{"formula": "GaAlN2", "sg": "No. 156", "case": "neutral Ga monovacancy (V_Ga), 36-atom cell, chemical potentials of the pure elements", "xc": "PET-OMat-S (machine-learned potential)", "formation energy [eV]": 7.3}
{"formula": "C15 Laves phase BaPd2", "sg": "Fd-3m", "case": "Cu substituting for Pd, 1 in 16", "xc": "DFT-PBE", "remark": "doubtful", "density of states within about 0.4 eV of the Fermi level [states/eV per atom]": 0.331}
{"formula": "Bi2Te3", "sg": "No. 166", "case": "isolated sheet, 1 monolayer", "xc": "HSE06@PBE", "calculated band gap [eV]": 1.5, "experimental value": "Bi2Te3 (rhombohedral tetradymite, R-3m): band gap 0.14 eV (film, 10 layers, 300 K, ARPES)"}
{"formula": "Ge5SiN8", "sg": "No. 82", "xc": "DFT-r2SCAN", "lattice constant a [Å]": 6.768, "lattice constant c [Å]": 6.716}
{"formula": "NbMoN2", "sg": "P-6m2", "xc": "DFT (LDA)", "density of states within about 0.4 eV of the Fermi level [states/eV per atom]": 0.409}
{"formula": "TiPdSi2(100)", "sg": "No. 31", "case": "film 5.9 angstroms in thickness", "xc": "DFT (LDA)", "work function [eV]": 4.8}
{"formula": "Ta2NbVTeSe7", "case": "isolated sheet", "xc": "DFT-HSE06", "remark": "doubtful: this k-mesh is coarse for a metal", "work function [eV]": 4.9}
{"formula": "Zn6MoWN8", "sg": "No. 6", "xc": "PBEsol+U", "mean electron effective mass [m_e]": 1.53}
{"formula": "GeC3Si16", "sg": "No. 1", "xc": "SevenNet-l3i5 (machine-learned potential)", "bulk modulus [GPa]": 100}
{"formula": "Li2VAlO4", "sg": "Pmmn", "case": "(100) surface, 8.1 Å film", "xc": "r2SCAN+D3(BJ)-ATM", "largest spin moment on one atom [μB]": 1.448}
{"formula": "Pd5CdAs", "sg": "No. 123", "xc": "DFT (LDA)", "density of states within about 0.4 eV of the Fermi level [states/eV per atom]": 0.361}
{"formula": "NiPt(11-20)", "sg": "No. 187", "case": "film 8.2 angstroms in thickness", "xc": "MEAM (force field)", "surface energy [J/m2]": 2.0}
{"formula": "SiGe", "sg": "No. 166", "xc": "DFT-PBE", "volume [Å³/atom]": 22}
{"formula": "diamond cubic Si", "sg": "No. 227", "case": "substitutional As (As_Si), 1-in-54 replacement", "xc": "DFT-PBEsol", "calculated widest gap near the Fermi level [eV]": 0.358, "calculated gap between filled and empty levels [eV]": 0.000, "experimental value": "undoped Si (diamond structure, Fd-3m): band gap 1.1 eV (0 K)"}
{"formula": "PdPb2(101)", "sg": "No. 140", "case": "film 6.8 angstroms in thickness", "xc": "DFT-PBEsol", "remark": "doubtful: it includes the strain energy of another functional's geometry", "surface energy [J/m2]": 0.7}
{"formula": "LiInS2", "case": "(11-20) film, about 8 Å thick (on the ordered crystal's own axes), with O for the outermost S", "xc": "HSE06@PBE", "ionization energy [eV]": 6.5}